We ran strained cells' levels (r²SCAN, without spin-orbit coupling) on tetragonal AlLiTe₂ in I4̄2d, tetragonal and found that its CBM deformation potential E_def is 2.5 eV.

When rhombohedral Mg₃MoO₆ in R3, rhombohedral is calculated with r²SCAN, the ΔH_f is -2.64 eV/atom.

When tetragonal Cu₂O₂Sr in I4₁/amd, tetragonal is calculated with r²SCAN+rVV10, the density is 5.71 g/cm³, the energy relative to competing phases is 41 meV per atom and the cohesive energy is 4.73 eV/atom. In experiments on it, the density is 5.54 g/cm³ (single crystal, X-ray density, X-ray diffraction).

We ran HSE06 on monoclinic Mo₂O₁₆P₄Sr in P2₁/c, monoclinic and found that its theoretical smallest direct gap is 3.20 eV and its theoretical band gap including spin-orbit coupling is 3.20 eV.

When rhombohedral Ga₂MgS₂Se₂ in R3̄m, rhombohedral is calculated with HSE06+D3, the theoretical bandgap is 2.51 eV.

We ran r²SCAN on the trigonal Pr₂S₂Se (011̄3) surface in P3̄m1, trigonal and found that its surface formation energy is 0.60 J/m^2.

When orthorhombic GaO₂Tl in Ima2, orthorhombic is calculated with r²SCANh, the theoretical bandgap is 3.36 eV.

We ran r²SCAN+rVV10 on the orthorhombic BaPdS₂ (130) surface in Cmcm, orthorhombic and found that its surface formation energy is 0.70 J/m^2.

When CsInI2 in R-3m (temperature: 600, bands: hse06, carriers: electrons, doping: 19) is calculated with r²SCAN's bands fitted to HSE06's (with spin-orbit coupling), the electronic band gap used (HSE06 hybrid functional, spin-orbit effects included) is 3.03 eV.

When cubic HgPb₇ in Fm3̄m, cubic is calculated with r²SCAN, from the optical spectrum, the free-carrier plasma frequency ω_p is 6.06 eV.

We ran Boltzmann equation in r²SCAN on monoclinic AsCu₃S₂Se₂ in C2, monoclinic (remark: without scattering by electrons) and found that its max/min LTC anisotropy at 300 K (DFT-r2SCAN + BTE) is 1.09, its lowest directional κ_L at 300 K (r2SCAN, phonon BTE) is 3.47 W/m-K and its orientationally averaged κ_lat at 300 K from r2SCAN is 3.61 W/m-K.

When the monoclinic O₅Ti₃ (102) surface in C2/m, monoclinic is calculated with r²SCAN, the E_vac − E_F is 3.32 eV.

When orthorhombic MnFeP in Pnma is calculated with r²SCAN, the ρ_0λ is 62.3 10⁻¹⁶ Ω m², the resistivity × electron MFP, best axis is 51.8 10⁻¹⁶ Ω m², the resistivity–mean free path product along the least favorable axis is 70.8 10⁻¹⁶ Ω m² and the spin polarization of the current (negative for minority spin) is 56 %.

When the rhombohedral Al₉ErNi₃ (011̄8) surface in R32, rhombohedral (spin polarization neglected) is calculated with r²SCAN, the E_vac − E_F is 4.12 eV.

We ran r²SCAN+rVV10 on monoclinic HgMg₂Se₃ in Cc, monoclinic and found that its shear modulus of elasticity is 15 GPa and its Young's modulus E is 42 GPa.

We ran HSE06 on wolframite NiO₄W (temperature: 300) (remark: without scattering by spins) and found that its lattice thermal conductivity along the most conductive direction at 300 K from the Boltzmann transport equation with HSE06 is 10.50 W/m-K, its average isotopically pure lattice thermal conductivity at 300 K (BTE, HSE06) is 7.83 W/m-K, its a-axis lattice thermal conductivity at 300 K (BTE, HSE06) is 7.14 W/m-K, its κ_lat along the b axis at 300 K from the phonon Boltzmann equation in HSE06 is 5.68 W/m-K and its BTE-predicted c-direction phonon thermal conductivity κ_ph at 300 K in HSE06 is 10.50 W/m-K.

We ran HSE06 on cubic ordered Cd₀.₂₅Zn₀.₇₅S in P4̄3m, cubic and found that its theoretical smallest direct gap is 2.88 eV, its density is 4.27 g/cm³ and its energy relative to competing phases is 16 meV per atom. Experimentally, Cd0.25Zn0.75S (alloy, P63mc) has a band gap of 3.2 eV (film, optical absorption).

We ran r²SCAN on tetragonal Al₈Fe₄Zr in I4/mmm, tetragonal and found that its shear modulus of elasticity is 95 GPa and its Young's modulus E is 229 GPa.

We ran Boltzmann equation in r²SCAN+U on orthorhombic CrO₇SbY₂ in Imma, orthorhombic and found that its proportion of κ_lat due to intermode phonon tunnelling at 300 K (Boltzmann transport, r²SCAN+U) is 15.58 % and its mean relative phonon linewidth at 300 K (BTE, r2SCAN+U) is 3.31 %.

When corundum-type Mg4Ta2O9 in P-3c1 (temperature: 300, mass of: Ta, mass: 92.9) is calculated with Boltzmann equation in r²SCAN, with Ta's mass set to 92.9, the average lattice thermal conductivity at 300 K (BTE, r2SCAN) with the atomic mass of one element changed is 8.73 W/m-K, the maximum directional κ_L at 300 K from the r2SCAN phonon Boltzmann transport equation with one element's mass modified is 9.22 W/m-K, the lattice thermal conductivity along the least conductive direction at 300 K (BTE, r2SCAN, one element's atomic mass modified) is 8.48 W/m-K, the lattice thermal conductivity anisotropy κ_max/κ_min at 300 K with one element's mass changed (BTE, r2SCAN) is 1.09, the direction-averaged κ_L at 300 K without isotope scattering (r2SCAN phonon BTE, modified atomic mass for one element) is 8.82 W/m-K and the r²SCAN BTE mode-averaged phonon linewidth normalized by frequency at 300 K with mass substitution on one element is 1.53 %.

When oldhamite (CaS) is calculated with HSE06, the magnetic moment is 0.00 μB per atom.

We ran r²SCAN on monoclinic BPd₅ in P2₁/c, monoclinic and found that its magnetic moment is 0.00 μB per atom.

We ran r²SCAN on the orthorhombic Al₅FeNi (001) surface in Cmcm, orthorhombic (spin polarization neglected) and found that its surface formation energy is 1.62 J/m^2.

When rhombohedral ordered Cd₀.₈Zn₀.₂S in R3m, rhombohedral is calculated with r²SCAN, the atomic volume is 24.1 Å^3/atom.

We ran Boltzmann equation in r²SCAN, with Cs's mass set to 204 on orthorhombic Cs₂Pt₃Se₄ in Fmmm, orthorhombic (temperature: 300, mass of: Cs, mass: 204.0) and found that its average lattice thermal conductivity at 300 K (BTE, r2SCAN) with the atomic mass of one element changed is 1.74 W/m-K, its maximum directional κ_L at 300 K from the r2SCAN phonon Boltzmann transport equation with one element's mass modified is 2.59 W/m-K, its lattice thermal conductivity along the least conductive direction at 300 K (BTE, r2SCAN, one element's atomic mass modified) is 0.27 W/m-K, its lattice thermal conductivity anisotropy κ_max/κ_min at 300 K with one element's mass changed (BTE, r2SCAN) is 9.56, its direction-averaged κ_L at 300 K without isotope scattering (r2SCAN phonon BTE, modified atomic mass for one element) is 1.76 W/m-K and its r²SCAN BTE mode-averaged phonon linewidth normalized by frequency at 300 K with mass substitution on one element is 1.45 %.

We ran r²SCAN on Y5Ru2 in C2/c and found that its ω_max(Γ) without LO-TO splitting is 190 cm^-1, its lowest optical phonon frequency is 58 cm^-1 and its frequency of Y vibrating in phase with its periodic images is 125.6 cm^-1.

We ran r²SCAN+rVV10 on KNa2P in Pmmn and found that its magnetic moment is 0.00 μB per atom.

We ran HSE06 on hexagonal InO₃Tb in P6₃cm, hexagonal and found that its atomic volume is 14.1 Å^3/atom. Experiment gives it a volume of 14.14 Å³/atom (273 K, diffraction).

We ran G₀W₀@HSE06 with spin-orbit coupling on CdSnSb2 in I-42d and found that its E_inv (G0W0, negative for inverted bands) is -0.05 eV and its G0W0 class margin is 0.05 eV.

We ran r²SCAN on monoclinic MoNb₂Ti₃ in P2₁/m, monoclinic and found that its logarithmic average phonon frequency ω_log in r2SCAN is 16.1 meV, its r2SCAN London penetration depth λ_L in the clean limit is 74 nm, its intrinsic coherence length ξ_0 from r²SCAN is 32 nm, its superconducting gap variation over the Fermi surface (r2SCAN) is 27 % and its λ⟨ω²⟩ (r2SCAN) is 276 meV².

When rhombohedral CoF₆Pt in R3̄, rhombohedral is calculated with r²SCAN, the shear modulus of elasticity is 28 GPa and the Young's modulus E is 70 GPa.

We ran r²SCAN, from the optical spectrum on Heusler AlHfNi₂ and found that its free-carrier plasma frequency ω_p is 4.77 eV.